RbBaI3 (Pnma), lattice parameters set to RbPbI3 values by PBE (remark: doubtful) -> directionally averaged hole effective mass (harmonic mean) 1.225 m0
LiSbTe2 (R-3m), (0001) plane strained biaxially by -2% by PBE -> unit-cell edge length a 4.255 Å, c-axis length 21.48 Å, density ρ 5.678 g/cm^3, mean nearest-neighbor separation 3.021 Å, minimum distance from Sb to its nearest neighbors 3.078 Å, distance from antimony to the furthest atom in its first coordination sphere 3.078 Å
beryllium fluoride (P6222) by PBE -> density ρ 2.070 g/cm^3, mean nearest-neighbor separation 1.562 Å, unit-cell edge length a 4.922 Å, c-axis length 5.393 Å, shortest Be–X distance (X any atom) 1.562 Å; vs experimental value: a = 4.9, c = 5.38 Å (diffraction); BeF2 (amorphous, glass): density = 1.982 g/cm³
MgSn2O5 (Cmcm) by PW91 -> calculated lowest direct bandgap 1.452 eV
Ta4NbHfC4 (C2/m) by PBE -> density ρ 13.18 g/cm^3, mean nearest-neighbor separation 2.197 Å, unit-cell edge length a 15.20 Å, b-axis length 3.171 Å, c-axis length 5.494 Å, conventional unit cell angle β 96.92 deg
lithium calcium silicate (I-42m) by r2SCAN -> cell volume per atom 10.2 Å³/atom; vs experimental value: volume = 10.33 Å³/atom (diffraction)
Ge2STe (Cm) by HSE06 -> calculated band-gap energy 0.86 eV
Ba2ZrTiO6 (Fm-3m) by r2SCAN -> ΔHf -3.51 eV atom⁻¹
WMo (Cmmm) by LDA -> cell volume per atom 15.3 Å³/atom
WMoS2Se2 (P-3m1), ε_[1-100] = -1%, uniaxial by r2SCAN+D3(BJ) (remark: doubtful) -> CBM effective mass 0.67 m0
BC2As (Pmm2) by PBEsol -> unit-cell edge length a 2.930 Å, b-axis length 2.939 Å, c-axis length 4.261 Å, density ρ 4.967 g/cm^3, mean nearest-neighbor separation 1.750 Å, minimum distance from B to its nearest neighbors 1.684 Å
Nb2WCrN4 (Amm2) by PBEsol -> density of electronic states g(E) within roughly 0.2 eV on either side of the Fermi level 0.385 states/eV per atom, spin polarization near the Fermi level 52.38 %, largest local spin magnetic moment μ_spin 1.410 μ_B
Sr3Mg3N4 (P2/m) by PBEsol -> cell volume per atom 18.2 Å³/atom
ordered CdS0.75Te0.25 (R-3m) by r2SCAN+rVV10 -> density of electronic states g(E) within roughly 0.2 eV on either side of the Fermi level 0.131 states/eV per atom
BaMnC2O6 (R-3c) by PBE+U -> ΔHf -2.35 eV atom⁻¹
cubic sodium tantalate (Pm-3m), (001) plane strained biaxially by +1% by HSE06@PBE -> calculated lowest direct bandgap 4.851 eV; vs experimental value: unstrained NaTaO3 (orthorhombic, Pnma): band gap = 4.1 eV (direct)
CuMgO2 (P4/mmm), on the lattice of CuMnO2 by PBE -> net spin moment 0.00 μB per atom
Ca2SnZrO6 (Fm-3m) by PBE -> calculated band-gap energy 3.86 eV
Fe3Co3PtNi5 (Pm), +2.4% [001] uniaxial strain, lateral dimensions fixed by EAM (force field) -> strain energy 4.780 meV atom⁻¹, σ (uniaxial, tension positive) 5.434 GPa
HgZnS2 (P4/mmm) by PBE+D3(BJ) -> calculated band-gap energy 0.00 eV
Li2CaI4 (P-42m) by PET-OMAD-S (machine-learned potential) -> ΔHf -1.43 eV atom⁻¹
PtNi7Si8 (Cm) by MACE-MPA-0 (machine-learned potential) -> VRH shear modulus G 70.74 GPa, Hill-averaged Young's modulus 185.7 GPa, νH 0.313, longitudinal sound speed in the polycrystalline material 6.142 km s⁻¹, transverse sound velocity vt of the polycrystalline aggregate 3.207 km s⁻¹, Debye temperature derived from elastic moduli 459.9 K
Si6Ge5Sn (Cm) by PBEsol -> calculated lowest direct bandgap 0.171 eV
GeTiCSn (Pmm2) by PBE -> density of electronic states g(E) within roughly 0.2 eV on either side of the Fermi level 0.640 states/eV per atom, mean magnitude of the group velocity on the Fermi surface 3.684 10⁵ m/s
W2MoO9 (Cmmm) by PBE -> incompressibility 171 GPa
Ag4CuNiIn2 (Pmm2) by vdW-DF-C09 -> density of electronic states g(E) within roughly 0.2 eV on either side of the Fermi level 0.392 states/eV per atom
VNb2TaO8 (P2/m), +2% [100] uniaxial strain, lateral dimensions fixed by PBE (remark: doubtful) -> net spin moment 0.02 μB per atom
MgMnF4 (Cmmm), ε_[010] = +2%, uniaxial by BLYP+U -> net spin moment 0.83 μB per atom
Pt3Cu (Pmmm), ε_[001] = -2.4%, uniaxial by MEAM (force field) -> cell volume per atom 14.3 Å³/atom
NbW2SiGe5 (Cm) by PBEsol -> cell volume per atom 15.0 Å³/atom
ordered W0.5Mo0.5Si2 (Cmme), (010) plane strained biaxially by -1% by PBEsol -> cell volume per atom 13.2 Å³/atom
Hf3TiO8 (I-42m) by vdW-DF-cx -> directionally averaged hole effective mass (harmonic mean) 1.553 m0